Calculated properties

| Formula | Symmetry | System | experimental value | Method | Result |
|---|---|---|---|---|---|
| tetragonal KLiTe | No. 129 | - | a = 4.839 Å (Guinier X-ray powder diffraction) | GGA-PBE | lattice parameter a 4.843 angstrom; c 7.762 angstrom; density 3.167 g cm⁻³; average nearest-neighbor distance 3.099 angstrom; distance from potassium to the closest atom in its first coordination shell 3.554 angstrom; distance from potassium to the furthest atom in its first coordination sphere 3.619 angstrom |
| orthorhombic Mg$_{3}$CdN$_{2}$I$_{2}$ | No. 35 | [010] axis strained uniaxially by +1.6% | - | GGA-PBEsol | lattice parameter a 7.454 angstrom; cell parameter along the b axis 7.738 angstrom; c 6.158 angstrom; density 4.368 g cm⁻³; average nearest-neighbor distance 2.273 angstrom; distance from magnesium to the closest atom in its first coordination shell 2.052 angstrom |
| ceria (CeO$_{2}$) | No. 225 | (111) biaxial strain, ε = +1.5% | unstrained CeO2 (fluorite, Fm-3m): a = 5.4 Å (powder, X-ray diffraction), density = 7.13 g/cm³ | GGA-PBEsol | lattice parameter a 5.423 angstrom; density 7.172 g cm⁻³; average nearest-neighbor distance 2.305 angstrom; distance from oxygen to the closest atom in its first coordination shell 2.305 angstrom; distance from oxygen to the furthest atom in its first coordination sphere 2.363 angstrom; perpendicular strain ε$_{⊥}$ along the (111) normal -1.620 % |
| monoclinic SnGe$_{2}$Si$_{3}$N$_{8}$ | No. 6 | - | - | GGA-PBE | lattice parameter a 7.858 angstrom; cell parameter along the b axis 3.068 angstrom; c 7.995 angstrom; density 4.490 g cm⁻³; average nearest-neighbor distance 1.792 angstrom; cell angle beta (conventional cell) 118.0 degrees |